Crystal; Symmetry; System; lab value; Functional; Result
orthorhombic NaMnFeO₄; Pmmn; -; -; r2SCAN; cell volume per atom 11.7 A^3/atom
V2Mo2O11; Cc; -; -; HSE06; theoretical band gap E_g 2.46 eV
Sr3MnGe2O9; P-3m1; -; -; r2SCAN; "mass per unit volume 6.11 g/cm^3; decomposition energy (negative if stable) 68 meV atom⁻¹; atomisation energy per atom 5.29 eV atom⁻¹"
tetragonal CuBe₂GaTe₄; I4̄; -; -; r2SCAN+rVV10; "mass per unit volume 5.60 g/cm^3; decomposition energy (negative if stable) 13 meV atom⁻¹; atomisation energy per atom 3.50 eV atom⁻¹"
monoclinic Zn₂InNbN₄(112̄) surface; Pm; -; -; r2SCAN+rVV10; surface energy γ 1.43 J m-2
trigonal YAgScGaO₅(0001) surface; P31m; -; -; r2SCAN; surface energy γ 1.30 J m-2
orthorhombic Tl₄Ru₄O₁₃; Pmma; neutral O vacancy defect (VO); -; r2SCAN; change in total cell magnetization due to one vacancy 0.23 μ_B
Ca12Si3O16(OH)4; P21212; -; -; HSE06; theoretical lowest direct bandgap 5.71 eV
monoclinic CoAlO₂(OH)₂; Pm; -; -; r2SCAN+rVV10; formation energy -1.90 eV atom⁻¹
CuMg(OH)4; P-1; -; -; r2SCAN+U+rVV10; bulk modulus B 60 GPa
orthorhombic Ba₃Ge₄S; Pnma; -; -; HSEsol; net magnetization 0.00 μB/atom
tetragonal RbBaCaTeO₅F; P4/nmm; -; -; HSE06; theoretical band gap E_g 4.38 eV
hexagonal ThGa₂Si₂; P6₃/mmc; -; -; r2SCAN; "mass per unit volume 6.36 g/cm^3; atomisation energy per atom 4.53 eV atom⁻¹; density of states at the Fermi level 0.075 per eV per atom"
rhombohedral BaZn₇Pd₈F₄₈; R3̄; -; -; r2SCAN0; mass per unit volume 4.89 g/cm^3
Rh2ZnTe; I4/mmm; (114) surface; -; r2SCAN; work function 4.46 eV
hexagonal BaTcO₃; P6₃/mmc; -; -; HSE06; theoretical lowest direct bandgap 3.05 eV
ZnAl2Te4; Pmn21; carriers: holes; -; HSE06 with spin-orbit coupling where it matters, averaged at 300 K, over all directions; avg. m_h* at the HSE06 level 0.53 m0
Ti6RuTe2; P-62m; -; -; r2SCAN; "mass per unit volume 6.66 g/cm^3; decomposition energy (negative if stable) 110 meV atom⁻¹; atomisation energy per atom 4.80 eV atom⁻¹; density of states at the Fermi level 0.85 per eV per atom"
rhombohedral lead scandium niobate (Pb₂ScNbO₆); R3; -; Pb2ScNbO6 (alloy, Pm-3m): band gap 3.2 eV (optical absorption edge); HSE06; theoretical band gap E_g 4.04 eV
CuInSnS₄ thiospinel; Imma; neutral In vacancy defect (VIn), indium-rich environment; -; r2SCAN; energy of formation 4.48 eV
CoTi3TaO10; C2/m; -; -; r2SCAN; net magnetization 0.00 μB/atom
rhombohedral CuHg₃Br₇; R3̄; -; -; r2SCAN+rVV10; "G 5 GPa; Young's modulus (Y) 15 GPa"
monoclinic Bi₁₀MnTe₇; C2/m; -; -; r2SCAN+rVV10; "energy of exfoliation 27.4 meV/Å²; exfoliation energy excluding the vdW contribution 10.6 meV/Å²"
tetragonal BaIr₂P₄(211) surface; I4/mmm; -; -; r2SCAN; surface energy γ 0.72 J m-2